Q: What does LAK give for Zr2AsN2 in I4/mmm (at 2 GPa)?
A: The average volume per atom is 16.7 Å^3/atom.

Task: estimate the PBE result for orthorhombic CaCdPI in Pmm2 (at 1 GPa).
Answer: average volume per atom 35.9 Å^3/atom

Q: What does MACE-MPA-0 (machine-learned potential) give for rhombohedral Nb2Zr2TiN5 in R-3m?
A: The average volume per atom is 11.2 Å^3/atom.

Q: What does PBE+D3(BJ) give for trigonal Ti3O4Te2 in P-3m1?
A: The average volume per atom is 15.2 Å^3/atom.

Task: estimate the rVV10 result for hexagonal NbSiC2 in P63mc (at 8 GPa).
Answer: average volume per atom 12.1 Å^3/atom

Q: What does PBEsol give for orthorhombic BaZnAsI in Pmm2?
A: The average volume per atom is 37.7 Å^3/atom.

Task: estimate the MACE-MPA-0 (machine-learned potential) result for orthorhombic Ta2O5 in Pmm2 (remark: doubtful).
Answer: average volume per atom 12.8 Å^3/atom
When Ta2O5 (Pmmm) is measured, the volume is 12.73 Å³/atom (diffraction).

Q: What does PBE give for tetragonal Hf2ZrTiO8 in I-42m (ε_[100] = -0.8%, uniaxial)?
A: The average volume per atom is 11.1 Å^3/atom.

Q: What does PBE give for monoclinic Ti2ZrN3 in P2/m?
A: The average volume per atom is 10.6 Å^3/atom.

Task: estimate the PBE+D3(BJ) result for monoclinic CdSnCu2O4 in C2.
Answer: average volume per atom 15.3 Å^3/atom

Q: What does AM05 give for B2 NbRu?
A: The average volume per atom is 15.4 Å^3/atom.
Measurements on it find a volume of 16.14 Å³/atom (diffraction).

Task: estimate the PBEsol result for In2Ga3P5 in R3m (at 4 GPa).
Answer: average volume per atom 21.1 Å^3/atom